Formula	Space group	Case	experiment	Functional	Cell volume per atom [A^3/atom]
Au6LiAg	Cmmm	-0.75% uniaxial strain along [010]	-	HSE06	17.1
ZrN2O6F2	P-3m1, #164	-	-	HSE06+D3	12.1
CdBe4S2Se3	R3m, #160	-	-	LDA	17.3
Ca2NF	I41/amd, #141	-	-	r2SCAN	15.3
LiNbO3-type TiFeO3	-	-	TiFeO3 (R-3): volume = 10.53 Å³/atom (diffraction)	SevenNet-0 (machine-learned potential)	10.9
Ga7P4N3	R3m, #160	-	-	PET-OMat-S (machine-learned potential)	16.8
Y10PN	P2/m, #10	biaxially strained by +2% in the (001) plane	-	r2SCAN	30.2
LaRhP	I41md	-	-	HSE06	20.3
LuTaS4	C2/c, #15	-	-	r2SCAN	21.0
Zr2TiZn	P42/mmc, #131	-	-	PET-MAD-S 1.6 (machine-learned potential)	19.3
NaRhSe2	R-3m	-	-	PBEsol	20.1
LaHfNO2	I212121, #24	-	-	r2SCAN+D3(BJ)	13.8
beta-Ge3N4	P63/m	at 15 GPa	-	r2SCAN+D3(BJ)-ATM	11.5
ScNbB2	Amm2, #38	-	-	SevenNet-l3i5 (machine-learned potential)	12.4
tetragonal KNbO3	-	-	volume = 12.98 Å³/atom (diffraction)	rSCAN	12.9
V3Cu2	I4/mmm, #139	at 3 gigapascals	-	r2SCAN	12.4